First-principles data

| Crystal | Symmetry | System | expt. | Theory | Remark | Result |
|---|---|---|---|---|---|---|
| KAsP2O7 | P21/c | - | - | DFT-HSE06 | - | computed band gap 6.66 eV |
| rhombohedral ScCaC | R3m | - | - | DFT-r2SCAN | - | ΔH_f -0.20 eV/atom |
| ScHf7B8C4 | R3m | - | - | DFT-r2SCAN | - | ΔH_f -1.02 eV/atom |
| monoclinic GaZnGeN3 | Cc | temperature: 300 | - | DFT-r2SCAN | - | r2SCAN Boltzmann-transport lattice thermal conductivity κ_l along the best-conducting direction at 300 K 74.88 W m-1 K-1; κ_L (avg., isotopically pure, 300 K, r2SCAN-BTE) 77.77 W m-1 K-1; 4ph scattering rate Γ_4ph normalised by the total rate for heat-carrying modes at 300 K (BTE with r2SCAN force constants) 3.9 %; mean free path above which phonons carry half of the heat at 300 K (Boltzmann transport, r²SCAN) 541.7 nm; κ_ph,a (300 K, r2SCAN BTE) 68.92 W m-1 K-1; r2SCAN lattice thermal conductivity κ_L in the b direction at 300 K from the phonon Boltzmann equation 72.72 W m-1 K-1 |
| triclinic ZrSc7O4 | P1 | - | - | DFT-r2SCAN | - | 300 K resistivity of 8-nm-wide square nanowires calculated with the r²SCAN functional 73.8 μΩ-cm |
| Mg2InSbTe2 | Pmn21 | - | - | G0W0 from r2SCAN | - | G0W0 Fermi surface complexity factor for holes 3.2; G₀W₀ quasiparticle hole mass in the direction of smallest mass 0.12 mₑ; G0W0 hole effective mass along the heaviest direction 23.67 mₑ; assured N_v*K* for holes from single-shot GW 3.2; assured DOS mass m_d* for holes from G₀W₀ 0.66 mₑ |
| Ta2Fe4GaAl | R-3m | - | - | DFT-r2SCAN | - | net spin moment 0.00 Bohr magnetons per atom |
| half-Heusler CoZrAs | - | - | - | TASK | - | TASK-calculated energy separation between the lowest direct gap and the fundamental gap 0.82 eV |
| rhombohedral Hf4C3 | R-3m | - | - | DFT-r2SCAN | - | ΔH_f -0.94 eV/atom |
| monoclinic CsSi8H | P2_1/m | - | - | DFT-r2SCAN | - | volume 21.5 Å³ per atom |
| trigonal Hf3TeSe5 | P31m | - | - | r2SCAN+rVV10 | - | ΔH_f -1.44 eV/atom |
| GaTi2N MAX phase(20-21) slab | - | - | - | DFT-r2SCAN | - | specific surface energy 1.90 J/m2 |
| monoclinic Ti3TeO8 | P2/c | - | - | DFT-HSE06 | - | computed band gap 3.29 eV |
| tetragonal Be4CuO5 | P-4m2 | - | - | r2SCAN+U | - | computed band gap 1.36 eV |
| rhombohedral Co5Mn3TaHfSb5 | R3m | - | - | DFT-r2SCAN | the magnetic order is undecided | net spin moment 0.67 Bohr magnetons per atom |
| cubic gallium mononitride | - | - | GaN (P63mc): thermal conductivity 220 W/(m K) (n-type) | Boltzmann equation in r2SCAN | - | fraction of the phonon thermal conductivity carried by interband tunneling at 300 K (r2SCAN BTE) 1.00 %; lattice thermal conductivity anisotropy ratio κ_max/κ_min at 300 K (BTE, r2SCAN) 1.00; lowest principal lattice thermal conductivity at 300 K from the phonon Boltzmann equation with r2SCAN force constants 224.11 W m-1 K-1; ⟨Γ/ω⟩ (phonon BTE, r2SCAN, 300 K) 0.20 %; mean phonon thermal conductivity at 300 K calculated with the r2SCAN functional 224.1 W m-1 K-1 |
| cubic Pb3InCa4 | Im-3m | - | - | DFT-r2SCAN | - | computed band gap 0.00 eV |
| trigonal ZrMgTe2I2 | P-3m1 | - | - | r2SCAN+D4 | - | shear modulus μ 13 GPa; elastic modulus 32 GPa |
| CaMgCoH6 | F-43m | - | - | DFT-r2SCAN | - | E_p,mid/E_p,max of the three principal plasma energies 1; planar-surface α_s 66 %; visible light transmittance of a film 200 nm thick 18 %; quasi-static Q_LSPR (−ε_1/ε_2) at 555 nm 0.00; R(555 nm) 8 % |
| tetragonal V3Mg2Pb2KO12 | I4_1/acd | - | - | r2SCAN+U | - | shear modulus μ 48 GPa; elastic modulus 125 GPa |
| hexagonal Co6MgSi6(11-22) slab | P6/mmm | spin polarisation off | - | DFT-r2SCAN | - | WF 4.39 eV |
| orthorhombic CdAsP(121) slab | I2_12_12_1 | - | - | r2SCAN+rVV10 | - | specific surface energy 0.71 J/m2 |
| orthorhombic CuAgCa2O4 | Cmce | - | - | DFT-r2SCAN | - | volume 12.8 Å³ per atom |
| tetragonal Ta4N5 | I4/m | - | - | r2SCAN+rVV10 | - | shear modulus μ 187 GPa; elastic modulus 468 GPa |
| cubic PtSeS | F-43m | - | - | DFT-HSE06 | - | computed band gap 1.64 eV |
| Ca2Mg(CO3)3 | C2 | - | - | DD-r2SCANH | - | computed band gap 9.47 eV |
| cubic disodium molybdate | Fd-3m | temperature: 300, mass of: Na, mass: 107.9 | - | Boltzmann equation in PET-MAD, on a structure that the potential relaxed and DFT didn't, with Na's mass set to 107.9 | - | orientationally averaged κ_ph at T = 300 K from the BTE with a machine-learned force field and an artificial mass for one element 2.51 W m-1 K-1; phonon thermal conductivity κ_ph in the best heat-conducting direction at 300 K with the mass of one atomic species altered (Boltzmann transport, machine learning interatomic potential) 2.51 W m-1 K-1; lowest directional κ_L at 300 K from the phonon Boltzmann transport equation using a machine-learning interatomic potential, with one element's mass modified 2.51 W m-1 K-1; ratio of maximum to minimum directional lattice thermal conductivity at 300 K from the Boltzmann transport equation with a machine learning potential and a modified atomic mass for one element 1.00; MLIP-BTE mean phonon thermal conductivity κ_ph at 300 K with no isotopic disorder and the atomic mass of one element replaced 2.63 W m-1 K-1; mean frequency-normalised phonon broadening at 300 K from Boltzmann transport using an ML force field with one element's atomic mass artificially changed 4.08 % |
| cubic CuFe3 | Fm-3m | - | - | revTPSS | - | maximum atomic magnetic moment μ_max 2.64 μ_B; saturation magnetization 1.95 T; unsigned degree of spin polarisation at E_F 45 %; energy of the lowest non-ferromagnetic order relative to the ferromagnetic state 75 meV per magnetic atom |
| cubic GaZnLi2 | F-43m | - | - | DFT-r2SCAN | - | reflectivity difference ΔR between polarisations at λ = 633 nm 0 points |
| orthorhombic Hg4SiSe6 | C222 | - | Hg4SiSe6 (Cc): volume 25.87 Å³/atom (diffraction) | r2SCAN+rVV10 | - | volume 27.9 Å³ per atom |
| orthorhombic V2LiO5 | Pnma | - | - | r2SCAN+U | - | computed direct gap E_g^dir 1.07 eV |
| NaAg3Bi2Ni4V6O24 | C2/c | temperature: 300 | - | Boltzmann equation in r2SCAN+U | without scattering by spins | orientation-averaged phonon thermal conductivity at T = 300 K from r²SCAN+U Boltzmann transport calculations 1.12 W m-1 K-1; lattice thermal conductivity along the least conductive direction at 300 K (BTE, r2SCAN+U) 1.09 W m-1 K-1; lattice thermal conductivity anisotropy κ_max/κ_min at 300 K (r2SCAN+U, BTE) 1.07 |